Crystal	Space group	Case	Theory	Remark	ω_max(Γ) [cm-1]	experiment
Cd1 Mg2 O3	P-3m1	P = 6 GPa	PBEsol	without LO-TO splitting	600	-
ordered Bi2Te1.5S1.5	Pmn21	[010]–[100] shear strain: +2.25%	r2SCAN+D3(BJ)	without LO-TO splitting	279	-
C8 Pb1 Si7	P-4m2	-	PBEsol	without LO-TO splitting	903	-
cadmium gallium oxide spinel	-	-	r²SCAN	without LO-TO splitting	720	-
Pb1 Se4 Sr3	P4/mmm	-	SevenNet-0 (machine-learned potential)	without LO-TO splitting	140	-
TaNS	C2/m	-	r2SCAN+D3(BJ)-ATM	without LO-TO splitting	877	-
CoNi3Cu2Sn2	Fmmm	at 1.5 GPa	r²SCAN	without LO-TO splitting	272	-
L12 Pt3Pd	-	-	PET-OMat-S (machine-learned potential)	without LO-TO splitting	195	-
Ba2PbSnSe3S	Pm	+2% uniaxial strain along [001]	PET-OMat-S (machine-learned potential)	without LO-TO splitting	184	-
C1 Pb1 Si1 Sn1	P3m1	-	PBEsol	without LO-TO splitting	792	-
B2 PdAl	Pm-3m	+2.4% (001) biaxial strain, out-of-plane dimension fixed	SG4	without LO-TO splitting	214	-
Al1 Cu1 Ni1 Zr1	F-43m	-	MACE-MPA-0 (machine-learned potential)	without LO-TO splitting	262	-
Ag1 Ni1 Zn2	P4/mmm	-	r²SCAN	without LO-TO splitting	220	-
Pb2 S1 Se2 Sn1	I4mm	-	MACE-MPA-0 (machine-learned potential)	without LO-TO splitting	161	-
Ge1 Si2 Sn3	Imm2	-1.5% (001) biaxial strain, out-of-plane dimension fixed	LDA	without LO-TO splitting	404	-
Al1 Ba2 O6 Ru1	Fm-3m	[110]–[001] shear strain: +1.5%	HSE12	not the ground state; without LO-TO splitting	763	-
Al2Se3	Cc	+2% biaxial strain in the (001) plane	r²SCAN	without LO-TO splitting	420	-
Ga1 Mn1	P213	P = 15 GPa	MACE-MPA-0 (machine-learned potential)	without LO-TO splitting	291	-
Au1 Si1 Sr1	I-4m2	-	PET-MAD-S 1.6 (machine-learned potential)	without LO-TO splitting	328	-
ordered Mg0.375Zn0.625O	P3m1	-	PBEsol	without LO-TO splitting	619	-
ordered BeSe0.25Te0.75	P-4m2	P = 6 GPa	PET-OMAD-S (machine-learned potential)	without LO-TO splitting	610	-
w-BN	P63mc	-	PBEsol	without LO-TO splitting	1117	BN (hexagonal, AA' stacking, P63/mmc): highest zone-centre phonon = 1366 cm⁻¹ (Raman spectroscopy)
TaPt8	I4/mmm	-1.6% uniaxial strain along [100]	PBEsol	without LO-TO splitting	186	-
chalcopyrite cadmium germanium diarsenide	I-42d	-1.5% uniaxial strain parallel to [110]	PBEsol	without LO-TO splitting	261	unstrained CdGeAs2 (I-42d): highest zone-centre phonon = 273.7 cm⁻¹ (room-temperature micro-Raman)
LaRh2B2C	I4/mmm	-	PBEsol	without LO-TO splitting	1225	-
H6 Lu1 Na1 Ru1	F-43m	-	SevenNet-l3i5+D3(BJ) (machine-learned potential)	without LO-TO splitting	1927	-
HgPbSn2S3Se	Pm	-	PET-OMAD-S (machine-learned potential)	without LO-TO splitting	226	-
Si1 W1	P4/nmm	[100] axis strained by +2%, remaining dimensions unchanged	HSE06	without LO-TO splitting	389	-
ordered ZrS1.5Se0.5	Pm	-	rVV10	without LO-TO splitting	308	-
C3 Ca3 Se1	P-6m2	-2.25% uniaxial strain parallel to [0001]	SevenNet-l3i5 (machine-learned potential)	without LO-TO splitting	1758	-
rock-salt SrO	Fm-3m	+0.5% uniaxial strain along [110]	r²SCAN	without LO-TO splitting	220	unstrained SrO (Fm-3m): highest zone-centre phonon = 224.2 cm⁻¹ (TO mode)
Cs1 Lu1 O2	P63/mmc	-	r2SCAN+D3(BJ)-ATM	without LO-TO splitting	488	-